Calculations on SnSi₅C₆ (space group P3m1, no. 156) (biaxial ε∥ = -0.75%, (10-10) plane) with PBEsol yield a strain energy of 2.012 meV per atom and a ⟨σ∥⟩ (tension positive) of -3.787 GPa.

With HSE06@PBE, we obtain for A-type lanthanum oxide (+1% uniaxial strain parallel to [11-20]) a computed energy band gap of 5.67 eV. As measured, unstrained La2O3 (hexagonal, P-3m1) has a band gap of 5.8 eV.

Calculations on Na₆S₅O (space group P31m, no. 157) (biaxial ε∥ = +1.2%, (0001) plane) with mBJ (remark: doubtful) yield a harmonic mean of the directional hole effective masses of 7.180 m₀.

Calculations on Zn₂La (space group Fd-3m, no. 227) with PBE yield an average volume per atom of 21.4 Å^3/atom. As measured, Zn2La (Imma) has a volume of 23.00 Å³/atom (diffraction).